Computed values

orthorhombic Ga1 In2 P1 Sb2 in Imm2 by MACE-MPA-0 (machine-learned potential) => shear modulus (Hill average) 21.37 GPa, Young's modulus (Hill average) 55.94 GPa
tetragonal I1 Nd1 O1 in P4/nmm, at 8 GPa by PBE+D3(BJ) => largest spin moment on one atom 2.865 μB
orthorhombic Au1 In4 Ni6 Pd1 in Pmm2 by SevenNet-0 (machine-learned potential) (remark: without LO-TO splitting) => highest zone-center phonon frequency 244 cm⁻¹
orthorhombic Hf1 O4 Ti1 in Cmmm, -0.8% biaxial strain in the (001) plane by hybrid DFT (HSE06) => calculated band gap 3.76 eV [measured: Hf1 O4 Ti1 (orthorhombic, Pbcn): optical gap = 3.42 eV (film, as deposited, indirect allowed transition, XPS Hf:Ti 0.48:0.52, optical absorption)]
delta′-niobium nitride in P6_3/mmc, started as NiAs type by SevenNet-l3i5 (machine-learned potential) => volume 11.1 Å³ per atom [measured: volume = 10.55 Å³/atom (diffraction)]
tetragonal Hf1 O7 Sn1 Sr3 in I4mm by WC => calculated band gap 2.90 eV
tetragonal Ge1 O8 Si1 Zn4 in I-4, +3.6% shear strain between [001] and [100] by HSE06@PBE => calculated band gap 4.20 eV
TiTaHfAl9 in Fmm2 by PET-OMat-S (machine-learned potential) => lowest optical phonon at the zone centre (negative if imaginary) 89.34 cm⁻¹
monoclinic ruthenium tetroxide (RuO4) in C2/c, at 6 GPa by HSE06@PBE => calculated band gap 3.34 eV
vacancy-ordered double perovskite potassium hexabromoplatinate in Fm-3m by PET-MAD-S 1.6 (machine-learned potential) => volume 31.1 Å³ per atom [measured: volume = 30.80 Å³/atom (diffraction)]
hexagonal Nb1 Se8 W3 in P-6m2 by rev-vdW-DF2 (remark: doubtful: it includes the strain energy of another functional's geometry) => formation energy -0.59 eV per atom
orthorhombic Ca3 Cu2 Fe1 Pb3 in Imm2 by DFT (PBE) => lattice constant a 4.726 Å, lattice constant b 22.59 Å, lattice constant c 8.076 Å
arsenic selenide (As2Se3), freestanding sheet, -1.6% uniaxial strain along a shortest lattice vector by DFT (PBEsol) => ionization potential 5.16 eV
TaNbO5 in Pmn21, -1.5% uniaxial strain along [001] by PET-MAD-S 1.6 (machine-learned potential) => energy relative to the unstrained cell 1.957 meV/atom, uniaxial stress, positive in tension -2.997 GPa
cubic perovskite PbMoO3 in Pm-3m, at 2 GPa by DFT (r2SCAN) => volume 12.5 Å³ per atom
GdP in Fm-3m by DFT (PBEsol) => formation energy -1.64 eV per atom
tetragonal Hf1 O6 Pb2 Zr1 in P4/mmm by DFT (PBEsol) => formation energy -2.55 eV per atom
ilmenite cadmium metastannate, +3% uniaxial strain along [0001], other dimensions held by DFT (LDA) => mean electron effective mass 0.17 electron masses
B2 CoAl in Pm-3m by DFT (PBE) => bulk modulus 179 GPa [measured: bulk modulus = 162 GPa (CsCl type)]
trigonal Cd6 S3 Se2 Te1 in P3m1, -0.75% biaxial strain in the (0001) plane by SevenNet-l3i5 (machine-learned potential) => volume 28.8 Å³ per atom
trigonal Fe1 Ni1 Pt2 in P3m1 by EAM (force field) => lowest optical phonon at the zone centre (negative if imaginary) 60.57 cm⁻¹
orthorhombic Ge4 Si3 Sn1 in Amm2, -2% biaxial strain in the (001) plane by GFN1-xTB (tight binding) => volume 23.7 Å³ per atom
Hf3TaNb2C6 in P-3m1, +1.2% biaxial strain in the (11-20) plane by DFT (PBE) => lattice constant a 3.245 Å, lattice constant c 16.03 Å, density 11.17 g/cm³, mean distance to the nearest neighbour 2.271 Å, shortest distance from C to its first shell of neighbours 2.254 Å, longest distance from C to its first shell of neighbours 2.347 Å
L12 Ni3Pd in Pm-3m by DFT (r2SCAN) (remark: doubtful) => mean Fermi velocity 2.738 10⁵ m/s
Mo3WSe8, sheet by DFT (PBE) => ionization potential 5.08 eV
monoclinic N2 Sc1 Y1 in Cm by PET-MAD-S 1.6+D3(BJ) (machine-learned potential) => shear modulus (Hill average) 138.2 GPa, Young's modulus (Hill average) 324.2 GPa, highest zone-centre vibration of the computed cell 623.9 cm⁻¹, energy relative to the C2/m order -3.689 meV/atom
B-alpha cesium tin iodide by GW (G0W0@PBE) => calculated band gap 0.85 eV
cubic yttrium zirconate (Y2Zr2O7) in Fd-3m, -2.4% biaxial strain in the (001) plane by DFT (PBEsol) => volume 12.5 Å³ per atom
monoclinic O4 Ti1 V1 in P2_1/c, -1.5% biaxial strain in the (001) plane by TPSS => density of states within about 0.4 eV of the Fermi level 0.333 states/eV per atom, spin polarisation near the Fermi level 97.13 %, largest spin moment on one atom 0.957 μB
monoclinic O6 Ru1 Sr2 Zr1 in C2/m by WC => density of states within about 0.2 eV of the Fermi level 0.273 states/eV per atom, spin polarisation near the Fermi level -96.99 %, largest spin moment on one atom 1.345 μB
trigonal Mg1 O2 Zn1 in P3m1, -2% biaxial strain in the (10-10) plane by rigid-ion Morse (force field) => volume 9.0 Å³ per atom
Ta2W3C2N3 in P3m1, +1% biaxial strain in the (0001) plane by DFT (PBE) => volume 10.7 Å³ per atom